First-principles data

Ca3Lu4Pt3 (space group #186) was studied in GGA-PBE, where its magnetic moment per atom equals 0.00 μ_B/atom.
RhSiSr (space group #129) was studied in GGA-PBE, where its volumetric mass density equals 4.91 g/cm^3, its energy relative to competing phases equals -18 meV/atom, its E_coh equals 4.74 eV per atom and its D(EF) equals 0.48 per eV per atom.
LuOI (lutetium oxyiodide) (space group #62) was studied in r²SCAN+rVV10, where its calculated band gap Eg equals 3.66 eV.
Within r²SCAN, AsFMnSr (space group #129) is found to have a volumetric mass density of 5.06 g/cm^3 and an E_coh of 4.42 eV per atom.
H5MnRb3 (space group #140) was studied in r²SCAN, where its volumetric mass density equals 2.79 g/cm^3, its energy relative to competing phases equals -23 meV/atom and its E_coh equals 2.14 eV per atom.
AlNbTi2 (space group #63) was studied in r²SCAN, where its E_f equals -0.30 eV per atom.
Co2Ta2Te4Zr (space group #164) was studied in r²SCAN+rVV10, where its E_f equals -0.55 eV per atom.
F7K3N2O6Sb2 (space group #12) was studied in r²SCAN, where its volumetric mass density equals 3.42 g/cm^3 and its E_coh equals 3.88 eV per atom.
Within r²SCAN+rVV10, Cl2InLi (space group #140) is found to have an E_f of -1.51 eV per atom.
Within HSE, Fe2S3Se (space group #4) is found to have a calculated smallest valence-to-conduction band separation at the same k-point of 1.92 eV.
NaMnH3 (space group Pm-3m) (double counting: fixed, kelvin: 600) was studied in PBEsol+DMFT at 600 K with a fixed double counting, paramagnetic, where its band gap of the paramagnetic state from DMFT equals 0.0 eV, its largest persistent on-site moment along one axis in the paramagnetic DMFT solution equals 3.5 μB and its highest DMFT-calculated instantaneous local moment along the quantization axis equals 3.60 μB.
Within r²SCAN, Mn3Ni4O12Y (space group #204) (remark: the magnetic order is undecided) is found to have a max. atomic moment of 3.27 μB, a saturation magnetic polarisation Js of 0.49 T, a spin polarization ratio at the Fermi energy (absolute value) of 100 % and a magnetic energy difference ΔE = E_other − EFM (lowest-energy other order) of -1 meV per magnetic atom.
B3Na2Si (space group #166) was studied in r²SCAN+rVV10, where its volumetric mass density equals 2.02 g/cm^3, its energy relative to competing phases equals 46 meV/atom and its E_coh equals 4.41 eV per atom.
F5LiPd2 (space group #11) was studied in r²SCAN, where its mean atomic volume equals 14.4 Å3/atom.
Within r²SCAN, Cr2Si6V (space group #139) is found to have a magnetic moment per atom of 0.00 μ_B/atom.
AlTe2Zr2 (space group #139) was studied in GGA-PBE, where its mean atomic volume equals 24.0 Å3/atom.
elpasolite-type AgCs2F6K was studied in r²SCAN, where its mean atomic volume equals 19.5 Å3/atom. Experimentally, it has a volume of 19.31 Å³/atom (diffraction).
Li2WO4 (lithium tungstate) (space group #122) (gap: G0W0) was studied in the Bethe-Salpeter equation (on r²SCAN's bands, from G0W0's gap), where its calculated excitation energy of the lowest bright exciton (using the G0W0 quasiparticle gap) equals 5.55 eV.
F6HfPb (space group #67) was studied in r²SCAN, where its volumetric mass density equals 7.42 g/cm^3, its energy relative to competing phases equals -20 meV/atom and its E_coh equals 5.35 eV per atom.
Within HSE, SnBrCl (space group Amm2) is found to have a calculated smallest valence-to-conduction band separation at the same k-point of 3.46 eV and a calculated electronic band gap Eg with SOC included of 3.27 eV.
F2LaLuO2 (space group #15) was studied in HSE, where its E_f equals -3.98 eV per atom.
MgNi2Sn (space group #225) was studied in GGA-PBE, where its magnetic moment per atom equals 0.00 μ_B/atom.
Co3Cr2F15 (space group #15) was studied in r²SCAN+U, where its volumetric mass density equals 3.97 g/cm^3 and its energy relative to competing phases equals 0 meV/atom.
Within r²SCAN, Fe2VO4 (vanadium ferrite) (space group #160) is found to have a volumetric mass density of 5.11 g/cm^3, an energy relative to competing phases of 36 meV/atom, an E_coh of 5.56 eV per atom and a D(EF) of 0.41 per eV per atom.
Within r²SCAN+rVV10, BaCu6As2 (space group P4/mmm) is found to have a magnetic moment per atom of 0.00 μ_B/atom.
Ni5O12Sr2 (space group #2) (no spin) was studied in r²SCAN+rVV10, where its E_f equals -1.46 eV per atom.
Within GGA-PBEsol, As2FeV3 (space group #115) is found to have a volumetric mass density of 7.60 g/cm^3 and a D(EF) of 1.14 per eV per atom.
Cu2I6InNa (space group #8) was studied in HSE, where its calculated smallest valence-to-conduction band separation at the same k-point equals 0.47 eV.
Mn5O8 (space group R-3m) was studied in PBE+U, where its magnetic moment per atom equals 1.46 μ_B/atom.
NaPa(AsO4)2 (space group C2/m) was studied in r²SCAN, where its mean atomic volume equals 15.6 Å3/atom.
Within r²SCANh, Ca2H7La (space group #139) is found to have a mean atomic volume of 12.1 Å3/atom.
Within HSE, LiO6OsW (space group #113) is found to have a Heyd–Scuseria–Ernzerhof (HSE06) energy gap Eg of 1.66 eV.